## tetragonal MgZn2S2Se (#119)
r2SCAN results
hole mass (harmonic mean over directions): 0.478 m_e

## monoclinic SbGa3Se4S2 (#8)
HSE06 results
highest zone-centre vibration of the computed cell: 346.5 cm⁻¹

## hexagonal YZr3 (#194)
HSE06 results
density of states within about 0.2 eV of the Fermi level: 0.649 states/eV per atom

## tetragonal LiLa2CuO2Se2 (#115)
PBEsol+D3(BJ) results
hole mass (harmonic mean over directions): 0.582 m_e
shear modulus (Hill average): 51.51 GPa
Young's modulus (Hill average): 129.0 GPa
elastic constant C11: 178.8 GPa
elastic constant C12: 51.96 GPa

## rhombohedral CsLi2RhCl6 (#148)
MACE-MPA-0 (machine-learned potential) results
volume: 29 Å³/atom

## cubic CaCu4Tl (#216)
PBEsol results
Poisson's ratio (Hill average): 0.309
longitudinal speed of sound in a polycrystal: 4.130 km/s
transverse speed of sound in a polycrystal: 2.172 km/s
elastic Debye temperature: 290.7 K

## orthorhombic Ti2Pd2LiAg (#38)
MACE-MPA-0 (machine-learned potential) results
remark: without LO-TO splitting
top optical phonon: 450 cm-1

## orthorhombic boron nitride (#42), [001]–[100] shear strain: +6.75%
B3LYP results
computed smallest direct gap: 6.293 eV
measured: BN (hexagonal (layered), P63/mmc): smallest direct gap 6.42 eV (film, 300 K, photocurrent excitation spectroscopy)